DFT results

| crystal | symmetry | system | theory | remark | result | observed |
|---|---|---|---|---|---|---|
| ordered Mg$_{0.5}$Hg$_{0.5}$Te | P3m1, No. 156 | on the lattice of CdHgTe2 | B1WC | - | calculated band-gap energy 1.06 eV | - |
| Sc3Al3PNO6 | Cm | - | r2SCAN | doubtful: the cell and its end members may not have kept one structure | ΔH$_{mix}$ relative to Sc$_3$Al$_3$N$_2$O$_6$ (C2/m) and Sc$_3$Al$_3$P$_2$O$_6$ (C2/m) 28.14 meV/atom | - |
| hydrogen bromide phase III | - | at 0.5 GPa | G0W0+BSE | - | binding energy E$_{bind}$ of the lowest momentum-direct exciton 1.153 eV; energy of the first bright exciton 6.120 eV; refractive index at 589 nm including excitonic effects 1.759 | - |
| CsK$_2$Na$_2$H$_5$ | C2/m, No. 12 | - | rev-vdW-DF2 | doubtful: it includes the strain energy of another functional's geometry | formation energy from the elements -0.20 eV per atom | - |
| LiCd$_2$AlSe$_4$ | I$\bar{4}$2m, No. 121 | - | PBEsol | - | formation energy from the elements -0.81 eV per atom | - |
| Sn2BiSbSe5 | Cm | - | r2SCAN | without LO-TO splitting | highest-frequency Γ mode without LO–TO splitting 179 cm⁻¹ | - |
| 1T-manganese diselenide | - | +2.25% biaxial strain in the (0001) plane, other dimensions held | MS-PBEl | - | net spin moment 1.01 μB per atom | MnSe2 (P-3m1): saturation moment per atom 1.3 μB (monolayer, film, approximate, MBE-grown on GaSe-seeded GaAs) |
| SrPt$_3$Al$_2$ | P6/mmm, No. 191 | - | rMS-RPBEl | - | average volume per atom 18.3 Å3/atom | volume 18.02 Å³/atom (293 K, diffraction) |
| RuPt | Pm$\bar{3}$m, No. 221 | on the lattice of RuAl | r2SCAN | - | near-Fermi-level density of states (DOS, window half-width ≈ 0.2 eV) 1.103 states/eV per atom; average electron speed at the Fermi level 4.974 10⁵ m/s | - |
| Ru$_2$Pt | R32, No. 155 | - | PBEsol | - | phonon-induced electrical resistivity parallel to the basal plane at 300 K 23.47 μΩ cm; 300 K lattice-scattering resistivity along c 17.73 μΩ cm; electron-phonon coupling constant λ 0.561; electron MFP at 300 K 4.070 nm | - |
| Bi$_3$AsSe$_6$ | R3m, No. 160 | +1% biaxial strain in the (0001) plane | rVV10 | - | strain-induced change in total energy 1.417 meV/atom; avg. in-plane stress (+ = tension) 0.792 GPa | - |
| Sr4MgTe5 | I4/mmm | - | r2SCAN | - | average volume per atom 35.7 Å3/atom | - |
| HfZr$_2$TiO$_8$ | P$\bar{4}$2m, No. 111 | - | GW (G0W0 from r2SCAN) | - | calculated minimum direct band gap 5.385 eV | - |
| dicopper tin trisulfide (Cu$_2$SnS$_3$) | Imm2, No. 44 | - | PBEsol+D3(BJ) | - | near-Fermi-level density of states (DOS, window half-width ≈ 0.2 eV) 0.064 states/eV per atom | - |
| Rb2SCl6 | Fm-3m | - | PBEsol | - | lowest zone-center optical phonon frequency (negative if imaginary) 53.87 cm⁻¹; mean clamped-ion dielectric constant 3.738; long-wavelength index of refraction (isotropic average) 1.933; n$_e$ − n$_o$ 0.000 | - |
| WRu$_3$Si$_2$ | P4/mmm, No. 123 | - | HISS | - | near-Fermi-level density of states (DOS, window half-width ≈ 0.4 eV) 0.256 states/eV per atom | - |
| MoPd$_2$ | Immm, No. 71 | - | TM | - | near-Fermi-level density of states (DOS, window half-width ≈ 0.2 eV) 0.679 states/eV per atom; average electron speed at the Fermi level 4.562 10⁵ m/s | - |
| ordered Si$_{0.75}$Ge$_{0.25}$S$_2$ | P1, No. 1 | - | r2SCAN+D3(BJ) | - | average volume per atom 23.2 Å3/atom | - |
| Y3IrZn2Al3 | P-62m | - | PBEsol | - | electrical resistivity at 300 K 64.7 μΩ cm | - |
| GeSSe | P21/c | - | r2SCAN+D3(BJ) | doubtful | m$_h$* (harmonic average over directions) 1.418 m_e | - |
| K$_2$ThSb$_2$ | P$\bar{3}$m1, No. 164 | - | r2SCAN+D3(BJ)-ATM+SOC | - | formation energy from the elements -0.75 eV per atom | - |
| SrHg$_2$Sn$_2$ | I4/mmm, No. 139 | - | PBEsol | - | average volume per atom 27.7 Å3/atom | - |
| MnFe2Pt | R-3m | - | MACE-MPA-0 (machine-learned potential) | not the ground state; without LO-TO splitting | highest-frequency Γ mode without LO–TO splitting 199 cm⁻¹ | - |
| AlAsO4 | P3121 | +1.5% biaxial strain in the (0001) plane | r2SCAN | - | average volume per atom 14.1 Å3/atom | unstrained AlAsO4 (P3121): volume 13.63 Å³/atom (293 K, diffraction) |
| BeZn2Se2Te | P3m1 | - | HSE06 | - | calculated band-gap energy 2.37 eV | - |
| InAl$_4$P$_4$Sb | R3m, No. 160 | - | PBEsol | doubtful | mean clamped-ion dielectric constant 9.603; lattice thermal conductivity (κ$_{xx}$ + κ$_{yy}$ + κ$_{zz}$)/3 at 300 K 26.88 W m-1 K-1; phonon thermal conductivity perpendicular to the c-axis at 300 K 33.24 W m-1 K-1; average κ$_L$ at 300 K (isotopically pure) 27.10 W m-1 K-1; long-wavelength index of refraction (isotropic average) 3.099 | - |
| CaPdAuGa | R3m | - | PBEsol | - | average volume per atom 20.3 Å3/atom | - |
| BeHg2Cd2S5 | Imm2 | - | r2SCAN | - | average volume per atom 23.1 Å3/atom | - |
| BaFe2C2 | I4/mmm | +1.5% biaxial strain in the (001) plane | PBEsol | - | average volume per atom 13.7 Å3/atom | - |
| Cd$_3$HgSeTe$_3$ | R3m, No. 160 | - | r2SCAN0 | - | calculated minimum direct band gap 1.734 eV | - |
| CrMo | Fd-3m | - | r2SCAN | without LO-TO splitting | highest-frequency Γ mode without LO–TO splitting 250 cm⁻¹ | - |
| Cd3Al2GaSb3Te3 | Cm | - | HSE06 | - | ρ 5.235 g/cc; average nearest-neighbor distance ⟨d$_{NN}$⟩ 2.702 Å; a-axis length 7.720 Å; b-axis lattice constant 13.37 Å; cell parameter along the c axis 7.863 Å; β angle of the conventional unit cell 109.1 degrees | - |